Calculated properties

Compound, Space group, System, Functional, Remark, Result, experiment
ordered InBr0.25Cl0.25I0.5, Cm, at 1.5 GPa, PBEsol, -, lattice constant a 14.99 Å; lattice constant b 4.451 Å; lattice constant c 8.982 Å; density 5.697 g/cm³; mean distance to the nearest neighbour 3.033 Å; shortest distance from In to its first shell of neighbours 2.914 Å, -
ordered W0.25Mo0.75Se2, Imm2, -, rev-vdW-DF2, doubtful, hole mass (harmonic mean over directions) 0.976 m_e, -
ordered Hf0.4Ti0.6N, Immm, (010) in-plane biaxial strain of +3%, PBEsol, -, volume 11 Å³/atom, -
sinoite (Si2N2O), -, (001) in-plane biaxial strain of -1.6%, PET-MAD-S 1.6 (machine-learned potential), -, volume 12 Å³/atom, unstrained Si2N2O (Cmc21): volume = 11.70 Å³/atom (diffraction)
hcp Hf, P63/mmc, -, r2SCAN, -, density 13.33 g/cm³; lattice constant a 3.195 Å; lattice constant c 5.031 Å, "density = 13.31 g/cm³ (hexagonal, 298 K), a = 3.197, c = 5.057 Å (alpha, close-packed hexagonal)"
Ba3ZrHf2O9, P4/mmm, (001) in-plane biaxial strain of +0.5%, HSE06@PBE, -, calculated band gap 5.2 eV, -
Ba3O2Se, P-3m1, -, PBEsol, -, calculated smallest direct gap 1.613 eV, -
SnPI, Cm, +2.25% [010]/[001] shear strain, PBEsol, doubtful, mean electron mass 0.23 m_e, -
CrNbN2, P-6m2, -, MACE-MPA-0 (machine-learned potential), not the ground state, bulk modulus 229 GPa, -
PtNiAl3, P3m1, (0001) in-plane biaxial strain of +3%, MACE-MPA-0 (machine-learned potential), -, volume 16 Å³/atom, -
ordered Cs0.5Rb0.5CaCl3, P4/mmm, in the CsRbPb2Cl6 lattice, HSE06@PBE, -, calculated smallest direct gap 6.380 eV, -
InGaS3, R3c, -1.5% biaxial strain in the (0001) plane, r2SCAN, -, strain normal to the (0001) plane 1.091 %, -
SrLaFeTiO6, F-43m, +0.75% strain applied along the [111] axis, LAK, -, density of states within about 0.2 eV of the Fermi level 0.548 states/eV per atom; spin polarisation near the Fermi level -36.55 %; largest spin moment on one atom 2.246 μB, -
wurtzite InSb, -, "(11-20)-plane biaxial strain: +3.6%, cell clamped out of plane", rSCAN, -, "energy relative to the unstrained cell 25.62 meV/atom; mean in-plane stress, positive in tension 3.083 GPa", -
ordered Al0.5In0.5GaO3, R3, in the ScInGa2O6 lattice, PBE0, -, calculated smallest direct gap 4.640 eV, -
TiMoRe2, Fm-3m, in the TiMoMn2 lattice, PBE, -, lowest optical phonon at the zone centre (negative if imaginary) 220.3 cm⁻¹, -
TaNbN2, P-6m2, -, PET-MAD-S 1.6 (machine-learned potential), without LO-TO splitting, top optical phonon 670 cm-1, -
Heusler Rh2CuSn, -, -, PBE, -, energy of formation -0.3 eV/atom, -
ordered Sn0.5Ge1.5SiN4, Imm2, "(001)-plane biaxial strain: +2%, cell clamped out of plane", PBE, -, calculated smallest direct gap 1.758 eV, -
ScYO3, P3m1, -, PBE, -, density 4.794 g/cm³; mean distance to the nearest neighbour 2.172 Å; lattice constant a 3.543 Å; lattice constant c 5.795 Å; mean distance from the Sc site to its 7 nearest neighbours 2.299 Å, "ScYO3 (perovskite, Pnma): density = 4.931 g/cm³ (from unit-cell volume)"
ordered Ta0.5Nb0.5Co2, F-43m, -1% strain applied along the [001] axis, PBEsol, -, "density of states within about 0.2 eV of the Fermi level 1.506 states/eV per atom; spin polarisation near the Fermi level -7.40 %; largest spin moment on one atom 0.182 μB; energy relative to the unstrained cell 1.218 meV/atom; uniaxial stress, positive in tension -2.991 GPa", -
ordered IrNiGe0.5Si0.5, P-6m2, -, TPSS, -, density of states within about 0.2 eV of the Fermi level 0.512 states/eV per atom, -
ordered Hf0.25Zr0.75O2, Pmm2, +6.75% [100]/[010] shear strain, PBE, -, calculated smallest direct gap 3.842 eV, -
NiCu, P-6m2, -, PET-OMat-S (machine-learned potential), -, volume 11 Å³/atom, -